First-principles data

| Crystal | Symmetry | System | experimental value | Method | Remark | Average volume per atom [Å³ per atom] |
|---|---|---|---|---|---|---|
| AlAuO$_2$ | P4/mmm | - | - | DFT (LDA) | - | 11.9 |
| Zn$_4$MgO$_8$ | F$\bar{4}$3m | - | - | MACE-MPA-0 (machine-learned potential) | - | 12.3 |
| wurtzite aluminum arsenide | P6$_3$mc | - | AlAs (F-43m): volume 22.67 Å³/atom (diffraction) | DFT-PBEsol | doubtful | 23.0 |
| SnZrBa$_2$O$_6$ | P4/mmm | uniaxially strained by -2% along [001] | - | PET-OMat-S (machine-learned potential) | - | 14.8 |
| Ti$_9$ZrGe$_6$ | Amm2 | - | - | DFT-PBEsol | - | 16.0 |
| Co | Fm-3m | - | volume 11.13 Å³/atom (291 K, diffraction) | DFT-r2SCAN | - | 10.8 |
| SnZrSr$_2$O$_6$ | P4mm | - | - | rigid-ion Morse (force field) | - | 14.0 |
| Ni$_4$GdB$_4$ | P4$_2$/nmc | - | - | PBE+U | - | 10.1 |
| cubic perovskite PbMoO3 | Pm-3m | at 4 GPa | - | r2SCAN+rVV10 | - | 12.5 |
| TiZrSr$_2$O$_6$ | Amm2 | initial space group Cm | - | DFT-PBEsol | - | 13.1 |
| Bi$_2$CoHf$_6$ | P$\bar{6}$2m | (0001)-plane biaxial strain: -3% | - | PET-OMAD-S (machine-learned potential) | - | 20.3 |
| InGaAsSb | R3m | uniaxially strained by +1.5% along [0001] | - | SevenNet-0 (machine-learned potential) | - | 30.0 |
| K2ClBr | P-1 | - | - | SevenNet-0+D3(BJ) (machine-learned potential) | - | 32.9 |
| SnAl$_2$BaO$_6$ | Imm2 | - | - | DFT-PBE | - | 11.5 |
| Ge4SSeTe2 | Pm | under 1.5 GPa | - | rev-vdW-DF2 | - | 24.2 |
| hP12-tungsten diboride | P6$_3$/mmc | (10$\bar{1}$0)-plane biaxial strain: -2.4% | unstrained WB2 (P63/mmc): volume 8.91 Å³/atom (diffraction) | DFT (LDA) | - | 8.6 |
| YAlO3 | R32 | - | YAlO3 (P63/mmc): volume 12.34 Å³/atom (diffraction) | MACE-MPA-0+D3(BJ) (machine-learned potential) | - | 11.5 |
| Hf2ZrS6 | P-3m1 | - | - | PBE+D3(BJ) | - | 21.7 |
| GaInSb$_2$ | P3m1 | - | - | r2SCAN+rVV10 | - | 31.7 |
| SnZn2O3 | P3m1 | - | - | DFT-r2SCAN | - | 14.2 |
| Cr2HF | P-4m2 | at 1.5 GPa | - | DFT-PBEsol | not the ground state | 10.0 |
| L11 CuNi | - | uniaxially strained by +3% along [0001] | - | PET-OMat-S (machine-learned potential) | - | 11.4 |
| Ag$_3$Ge | Pm$\bar{3}$m | - | - | DFT-PBE | - | 17.9 |
| Ga$_3$InSe$_4$ | P3m1 | (0001)-plane biaxial strain: -0.5% | - | SevenNet-l3i5+D3(BJ) (machine-learned potential) | - | 25.5 |
| HfSiCSn | Pmm2 | - | - | DFT-PBEsol | - | 17.9 |
| ZnMgO$_2$ | R$\bar{3}$m | uniaxially strained by -1.5% along [11$\bar{2}$0] | - | DFT-PBEsol | - | 9.5 |
| NiMn$_3$ | Pm$\bar{3}$m | - | - | DFT-PBE | not the ground state | 10.7 |
| Sn$_3$ZrC$_4$ | P$\bar{4}$3m | - | - | DFT-PBEsol | - | 16.1 |
| V$_3$MnLi$_2$O$_8$ | R3m | relaxed from R3 at 2 GPa | - | MACE-MPA-0 (machine-learned potential) | - | 10.9 |
| NiPtGe$_2$ | P2$_1$/m | - | - | MACE-MPA-0 (machine-learned potential) | - | 15.4 |
| TiVO4 | Cmmm | +2% biaxial strain in the (001) plane | - | DFT-PBE | - | 10.7 |
| Al$_2$InN$_3$ | Cm | (010)-plane biaxial strain: +3% | - | SevenNet-l3i5 (machine-learned potential) | - | 12.8 |